Computed values

PBEsol gives Hf2BN (Cmcm, no. 63) a theoretical band gap of 0.00 eV.
HSE06 gives ReLa2O5 (I4/m, no. 87) a theoretical band gap of 2.05 eV.
LDA (VWN) predicts that a two-dimensional (2D) nanosheet of Ge2Bi2S5 (P-3m1, no. 164) (layer number N = 1) has a theoretical band gap of 0.65 eV.
HISS gives a (10-10)-oriented surface of RhMn5 (P-62m, no. 189) (film 15.1 angstroms in thickness) a theoretical band gap of 0.00 eV.
HSE06+D3(BJ) gives a two-dimensional (2D) nanosheet of Pd3PtSe8 (C2/m, no. 12) (layer number N = 1) a theoretical band gap of 1.14 eV.
HSE06 predicts that a (100)-oriented surface of In5Ti2Zr (I4/mmm, no. 139) (film 4.3 angstroms in thickness) has a theoretical band gap of 0.00 eV.
HSE06 predicts that a (100)-oriented surface of VTiC (I-4m2, no. 119) (film 4.1 angstroms in thickness) has a theoretical band gap of 0.17 eV.
HSE06 predicts that a (001)-oriented surface of MoTi4C4 (I4/m, no. 87) (film 8.6 angstroms in thickness) has a theoretical band gap of 0.00 eV.
HSE06 gives a (101)-oriented surface of Sn2V (I4/mcm, no. 140) (film 4.1 angstroms in thickness) a theoretical band gap of 0.00 eV.
HISS gives the (100) surface of CdZn2SSe2 (I-4m2) (8.0 Å film) a theoretical band gap of 2.97 eV.
r²SCAN+rVV10 gives a (110)-oriented surface of Ni3RuY4 (P4/mmm, no. 123) (film 9.5 angstroms in thickness) a theoretical band gap of 0.00 eV.
HSE06 gives a (100)-oriented surface of GaPd2Sc2 (Immm, no. 71) (film 6.4 angstroms in thickness) a theoretical band gap of 0.00 eV.
HSE06 predicts that PbCuF4 (C2/m) has a theoretical band gap of 3.75 eV.
HSEsol predicts that Bi2SbTe (R-3m, no. 166) has a theoretical band gap of 0.00 eV.
HSE06 predicts that AlCo3Zr2 (P63/mmc, no. 194) has a theoretical band gap of 0.00 eV.
HISS predicts that Mn2SnF6 (P-31m) has a theoretical band gap of 4.67 eV.
r²SCAN+SOC predicts that the (100) surface of HfNbN2 (Pbcm) (12.2 Å film) has a theoretical band gap of 0.00 eV.
GLLB-SC predicts that 2H-GaP has a theoretical band gap of 2.25 eV. Experiment gives GaP (P63mc) a band gap of 2.19 eV (nanostructure, film, 10 K, photoluminescence excitation).
HISS predicts that the (100) surface of K3VO4 (I-42m) (11.1 Å film) has a theoretical band gap of 5.02 eV.
PBEsol gives a (110)-oriented surface of chalcopyrite CuBSe2 (film 3.7 angstroms in thickness) a theoretical band gap of 1.86 eV.
HSE06 predicts that the (0001) surface of Bi3Se3O (P63/m) (12.1 Å film) has a theoretical band gap of 0.00 eV.
HSE06 gives Al3GaBAs5 (Imm2, no. 44) a theoretical band gap of 1.47 eV.
HSE06 predicts that the (001) surface of ZrCuGe (Pnma) (14.6 Å film) has a theoretical band gap of 0.00 eV.
BLYP predicts that a (311)-oriented surface of Co3Rh (Pm-3m, no. 221) (film 6.5 angstroms in thickness) has a theoretical band gap of 0.00 eV.
HISS+SOC gives BiZrHf (Pnma, no. 62) a theoretical band gap of 0.00 eV.
HSE06 predicts that a (001)-oriented surface of BiRuO4 (P21/c, no. 14) (film 11.0 angstroms in thickness) has a theoretical band gap of 0.00 eV.
r²SCAN+SOC gives AuPtHf2 (P21/m, no. 11) a theoretical band gap of 0.00 eV.
PBEsol predicts that TiVNi2Si4 (I4/mmm) has a theoretical band gap of 0.00 eV.
HISS predicts that a (100)-oriented surface of AgCs3F4 (Immm, no. 71) (film 6.0 angstroms in thickness) has a theoretical band gap of 3.28 eV.
HSE06 predicts that the (100) surface of UCuAs2 (P4/nmm) (5.9 Å film) has a theoretical band gap of 0.00 eV.
HSE06 gives the (110) surface of NaAlF4 (Cmcm) (10.6 Å film) a theoretical band gap of 8.33 eV.
r²SCAN+SOC predicts that BiLuO4 (P2/c, no. 13) has a theoretical band gap of 0.94 eV.